First-principles data

According to DFT-PBEsol, zinc blende GeC in F-43m, no. 216 has a total (electronic + ionic) dielectric constant of 11.
At the DFT-PBEsol level, GaAlO3 in R3c shows a total (electronic + ionic) dielectric constant of 13.
At the DFT-PBEsol level, anatase TiO2 in I41/amd, no. 141 shows a total (electronic + ionic) dielectric constant of 49. In the lab, it shows a static permittivity of 31 (anatase, average over directions).
At the DFT-PBEsol level, InGaAlAs3 in P3m1, no. 156 (on the lattice of InGaAlP3) (remark: doubtful) shows a total (electronic + ionic) dielectric constant of 14.
According to DFT (r2SCAN), GaP in R-3m, no. 166 has a total (electronic + ionic) dielectric constant of 12. As measured, GaP (zincblende, F-43m) has a static permittivity of 11.1 (300 K).
According to DFT-PBEsol, elpasolite K2NaAlF6 (+1% biaxial strain in the (110) plane) has a total (electronic + ionic) dielectric constant of 7.
At the DFT-PBEsol level, CsNbF6 in R-3 (-1.5% uniaxial strain along [0001]) shows a total (electronic + ionic) dielectric constant of 7.
At the DFT-PBEsol level, defect chalcopyrite HgGa2Se4 (-0.75% uniaxial strain along [001]) (remark: doubtful) shows a total (electronic + ionic) dielectric constant of 13.
At the DFT-PBEsol level, AgAu3O2 in R-3m, no. 166 (remark: doubtful) shows a total (electronic + ionic) dielectric constant of 13.
At the DFT-PBE level, PbFCl-type LaOCl (+4.5% biaxial strain in the (100) plane) shows a total (electronic + ionic) dielectric constant of 23. Experimentally, LaOCl (P4/nmm) has a static permittivity of 10.8 (nanostructure, along c).
According to DFT-PBEsol, ordered Ga0.5Al0.5N in R3m, no. 160 (+1.5% uniaxial strain along [11-20], other dimensions held) has a total (electronic + ionic) dielectric constant of 10.
According to DFT (LDA), wurtzite AlAs (+3% biaxial strain in the (0001) plane, other dimensions held) (remark: doubtful) has a total (electronic + ionic) dielectric constant of 12. In experiments on unstrained AlAs (zincblende, F-43m), the static permittivity is 10.1 (300 K).